| Crystal | Space group | System | Method | Remark | Result | measured |
|---|---|---|---|---|---|---|
| Rb2Cu2TiTe4 | C222 | Sb at the Te position (Sb_Te), 1 in 16 | hybrid DFT (HSE06) | - | a-axis length 6.208 Å; lattice constant b 14.76 Å; lattice parameter c 6.204 Å; average bond length at the dopant site (3 nearest neighbors) 2.617 Å; lattice volume change on a per-atom basis -0.016 % | - |
| Ca2LaFeO6 | R-3 | - | DFT (r2SCAN) | not the ground state | a-axis length 5.827 Å; lattice parameter c 13.45 Å | - |
| CdO | Fm-3m | - | DFT (r2SCAN) | - | a-axis length 4.724 Å; ρ 8.088 g/cm³; mean distance to the closest neighbouring atom 2.362 Å; shortest interatomic distance 2.362 Å | a = 4.7 Å, density = 8.15 g/cm³ (rock-salt) |
| MnAl | Pm-3m | Sc at the Mn position (Sc_Mn), 1 in 16 | DFT-PBEsol | - | a-axis length 2.942 Å; average bond length at the dopant site (8 nearest neighbors) 2.704 Å; lattice volume change on a per-atom basis 2.946 % | - |
| SrCaAg2As2 | P-3m1 | - | DFT (r2SCAN) | - | a-axis length 4.499 Å; lattice parameter c 8.063 Å | - |
| ZnCd4Se5 | I-4 | - | hybrid DFT (HSE06) | - | a-axis length 9.569 Å; lattice parameter c 6.051 Å; ρ 5.453 g/cm³; mean distance to the closest neighbouring atom 2.566 Å; average nearest-neighbor distance around Se (CN = 4) 2.623 Å | - |
| Li2SrSe2 | P-3m1 | - | DFT (r2SCAN) | - | a-axis length 4.328 Å; lattice parameter c 7.134 Å | - |
| Ti3VTe8 | R-3m | - | r²SCAN+D3(BJ) | - | a-axis length 7.467 Å; lattice parameter c 20.58 Å; ρ 6.092 g/cm³; mean distance to the closest neighbouring atom 2.748 Å; average layer-to-layer distance 6.861 Å | - |
| HfTiAg2 | P4mm | Mo at the Hf position (Mo_Hf), 1 in 8 | DFT (r2SCAN) | - | a-axis length 3.339 Å; lattice parameter c 6.431 Å; average bond length at the dopant site (14 nearest neighbors) 3.046 Å; lattice volume change on a per-atom basis -0.973 % | - |
| GaAl7Sb8 | P1 | - | DFT (r2SCAN) | - | a-axis length 4.368 Å; lattice constant b 7.555 Å; lattice parameter c 15.12 Å | - |
| HfPd | Cmcm | Pt substituting for Pd, 1 in 12 | DFT (r2SCAN) | - | a-axis length 3.308 Å; lattice constant b 10.31 Å; lattice parameter c 4.337 Å; average bond length at the dopant site (9 nearest neighbors) 2.816 Å; lattice volume change on a per-atom basis 0.055 % | - |
| Hf2NiSi2 | C2/m | - | DFT (r2SCAN) | - | a-axis length 9.665 Å; lattice constant b 3.854 Å; lattice parameter c 9.388 Å | - |
| Cu2GeS3 | Cmc21 | - | DFT (r2SCAN) | - | a-axis length 11.09 Å; lattice constant b 6.437 Å; lattice parameter c 6.150 Å | - |
| RuIrCu2Al8 | C222 | - | DFT (r2SCAN) | - | a-axis length 5.015 Å; lattice constant b 8.425 Å; lattice parameter c 8.568 Å | - |
| rutile (TiO2) | - | - | hybrid DFT (HSE06) | - | a-axis length 4.581 Å; lattice parameter c 2.944 Å | a = 4.59 Å (tP6) |
| UNiSb2 | P4/nmm | - | DFT-PBEsol | - | a-axis length 4.298 Å; lattice parameter c 8.892 Å; ρ 10.92 g/cm³; mean distance to the closest neighbouring atom 2.793 Å; shortest interatomic distance 2.586 Å | a = 4.322, c = 9.081 Å |
| Cd5STe4 | Cm | - | DFT (r2SCAN) | - | a-axis length 7.838 Å; lattice constant b 22.76 Å; lattice parameter c 4.540 Å | - |
| Pb6SSe2Te3 | P1 | Sb at the Te position (Sb_Te) (site 2 of 3), 1 in 6 | DFT-PBEsol | - | a-axis length 4.376 Å; lattice constant b 7.595 Å; lattice parameter c 11.68 Å; average bond length at the dopant site (6 nearest neighbors) 3.100 Å; lattice volume change on a per-atom basis -1.380 % | - |
| HfZrSi2 | Amm2 | Ga at the Si position (Ga_Si) (next to 4 Hf, 2 Si and 3 Zr), 1 in 12 | DFT (r2SCAN) | - | a-axis length 3.744 Å; lattice constant b 3.739 Å; lattice parameter c 9.906 Å; average bond length at the dopant site (9 nearest neighbors) 2.729 Å; lattice volume change on a per-atom basis 0.695 % | - |
| SrSnO3 | P21/m | H at the O position (H_O) (site 2 of 3), 1 in 18 | hybrid DFT (HSE06) | - | a-axis length 6.413 Å; lattice constant b 3.986 Å; lattice parameter c 6.880 Å; lattice volume change on a per-atom basis -1.171 % | - |
| Nb3Ir | Pm-3n | Bi at the Nb position (Bi_Nb), 1 in 24 | DFT-PBEsol | - | a-axis length 5.129 Å; average bond length at the dopant site (14 nearest neighbors) 3.032 Å; lattice volume change on a per-atom basis 0.975 % | - |
| NiSiGe | P4/mmm | - | DFT (r2SCAN) | - | a-axis length 3.906 Å; lattice parameter c 11.14 Å; ρ 6.229 g/cm³; mean distance to the closest neighbouring atom 2.372 Å; average nearest-neighbor distance around Ni (CN = 8) 2.401 Å | - |
| P2Se | P21/m | Si at the P position (Si_P) (next to 3 P), 1 in 16 | r²SCAN+D3(BJ) | - | a-axis length 5.280 Å; lattice constant b 3.384 Å; lattice parameter c 7.382 Å; average bond length at the dopant site (3 nearest neighbors) 2.315 Å; lattice volume change on a per-atom basis -0.475 % | - |
| GeBi4Te7 | P-3m1 | - | r²SCAN+rVV10 | - | a-axis length 4.362 Å; lattice parameter c 24.25 Å | a = 4.351 Å (trigonal) |
| Ti3GaAl2 | C2/m | - | DFT (r2SCAN) | - | a-axis length 8.992 Å; lattice constant b 3.959 Å; lattice parameter c 5.657 Å; ρ 4.671 g/cm³; mean distance to the closest neighbouring atom 2.797 Å; conventional unit-cell parameter β 109.3 ° | - |
| layered LiRhO2 | - | Mg at the Li position (Mg_Li), 1 in 13 | DFT (r2SCAN) | - | a-axis length 3.048 Å; lattice parameter c 14.13 Å; average bond length at the dopant site (6 nearest neighbors) 2.109 Å; lattice volume change on a per-atom basis 0.805 % | - |
| Mn2CoGa | F-43m | Cu at the Co position (Cu_Co), 1 in 8 | DFT (r2SCAN) | - | a-axis length 5.931 Å; average bond length at the dopant site (8 nearest neighbors) 2.601 Å; lattice volume change on a per-atom basis 1.960 % | - |
| Sc2BiO2 | I4/mmm | - | DFT (r2SCAN) | - | a-axis length 3.658 Å; lattice parameter c 12.79 Å | - |
| cubic Hf3N4 | I-43d | Na at the Hf position (Na_Hf), 1 in 12 | DFT (r2SCAN) | - | a-axis length 6.729 Å; average bond length at the dopant site (8 nearest neighbors) 2.599 Å; lattice volume change on a per-atom basis 1.016 % | - |
| AlBr4 | P-1 | - | r²SCAN+D3(BJ) | - | a-axis length 6.749 Å; lattice constant b 7.106 Å; lattice parameter c 7.405 Å | - |
| PtSeTe | P-3m1 | - | r²SCAN+D3(BJ) | - | a-axis length 3.904 Å; lattice parameter c 20.42 Å | - |
| Ga2PAs | R3 | Hg at the Ga position (Hg_Ga) (site 3 of 4), 6.25% Hg | DFT (r2SCAN) | - | a-axis length 9.637 Å; lattice parameter c 11.89 Å; average bond length at the dopant site (4 nearest neighbors) 2.589 Å; lattice volume change on a per-atom basis 0.944 % | - |